Calculations on Ba2SrY3Ag3Ga3 in Imm2 with SevenNet-0 (machine-learned potential) yield an atomic volume of 28.2 Å³/atom.
Calculations on Al4Co5Nb2Ni in No. 139 with PBEsol yield an atomic volume of 12.1 Å³/atom.
Calculations on CCdFKO3 in No. 187 (at 1.5 GPa) with r²SCAN yield an atomic volume of 13.7 Å³/atom. Measurements on CCdFKO3 (P-6m2) at ambient pressure find a volume of 14.44 Å³/atom (293 K, diffraction).
Calculations on Ni6SiV in No. 123 (-1.6% uniaxial strain along [100]) with PBEsol yield an atomic volume of 10.5 Å³/atom.
Calculations on HfNb2CrC4 in C2/m with HSE06 yield an atomic volume of 11.1 Å³/atom.
Calculations on CaTi2In4 in I4/mmm with HSE06 yield an atomic volume of 22.1 Å³/atom.
Calculations on B3Ga2InN6 in No. 189 with r2SCAN+D3(BJ) yield an atomic volume of 13.4 Å³/atom.
With r²SCAN, we obtain for H6Mg2Ru in No. 225 (+2% uniaxial strain along [111]) an atomic volume of 8.1 Å³/atom.
With CHGNet 0.3.0+D3(BJ) (machine-learned potential), we obtain for C4H12Sn in No. 62 an atomic volume of 8.1 Å³/atom.
Calculations on C4Hf4Nb in No. 87 (-3% biaxial strain in the (001) plane) with PBEsol yield an atomic volume of 12.7 Å³/atom.
With r²SCAN, we obtain for orthorhombic tridymite (SiO2) in C2221 (+0.8% biaxial strain in the (010) plane) an atomic volume of 15.2 Å³/atom. Measurements on unstrained SiO2 (C2221) find a volume of 15.08 Å³/atom (diffraction).
With PET-OMat-S (machine-learned potential), we obtain for Cu2Ni3Pt in No. 164 an atomic volume of 12.0 Å³/atom.
Calculations on Sn4Si3Ge in P3m1 with GFN1-xTB (tight binding) yield an atomic volume of 27.6 Å³/atom.
Calculations on Bi6LaY5 in No. 12 with PET-MAD-S 1.6 (machine-learned potential) yield an atomic volume of 32.4 Å³/atom.
With r²SCAN, we obtain for PPt in No. 166 an atomic volume of 16.5 Å³/atom.
Calculations on AlAs2In3P2 in No. 8 with PBEsol yield an atomic volume of 25.4 Å³/atom.
With r²SCAN, we obtain for Al6Co2IrRh2Ru in No. 25 an atomic volume of 12.6 Å³/atom.
With EAM (force field), we obtain for Au5Co in No. 123 an atomic volume of 16.0 Å³/atom.
Calculations on LaO4Y2 in No. 63 (+0.75% biaxial strain in the (001) plane) with r²SCAN yield an atomic volume of 14.9 Å³/atom.
Calculations on PuGe3 in Pm-3m with PBEsol (remark: not the ground state) yield an atomic volume of 18.3 Å³/atom.
Calculations on H4PtSr in No. 71 with r²SCAN yield an atomic volume of 12.3 Å³/atom.
With PBEsol, we obtain for Lu2S3 (lutetium sulfide) in No. 62 (-2% uniaxial strain along [001]) an atomic volume of 19.4 Å³/atom.
With HSE06, we obtain for thortveitite-type zinc pyrovanadate (-3% biaxial strain in the (001) plane) an atomic volume of 12.1 Å³/atom. Measurements on unstrained Zn2V2O7 (C2/m) find a volume of 12.71 Å³/atom (diffraction).
With rVV10, we obtain for C18Cl12 in No. 15 an atomic volume of 17.9 Å³/atom.
Calculations on rutile lead dioxide (-0.5% biaxial strain in the (110) plane) with LDA yield an atomic volume of 13.7 Å³/atom. In experiments on unstrained PbO2 (P42/mnm), the volume is 13.87 Å³/atom (diffraction).
With HSE06, we obtain for Cd2S3SeZn2 in No. 160 an atomic volume of 23.5 Å³/atom.
With PBEsol, we obtain for Mg3TaAu4 in P4/mmm an atomic volume of 17.1 Å³/atom.
Calculations on Fe2IrMn3Si6 in No. 12 with r²SCAN yield an atomic volume of 10.8 Å³/atom.
Calculations on Pb4SSe2Te in No. 121 with TM yield an atomic volume of 40.0 Å³/atom.
Calculations on CuLu2O4 in No. 139 with MACE-MPA-0 (machine-learned potential) yield an atomic volume of 11.9 Å³/atom.
With r²SCAN, we obtain for As3B2Ga3N3Sb in No. 157 an atomic volume of 14.9 Å³/atom.
With PET-OMat-S (machine-learned potential), we obtain for B2 RuTi in No. 221 an atomic volume of 14.6 Å³/atom. In experiments on it, the volume is 14.47 Å³/atom (diffraction).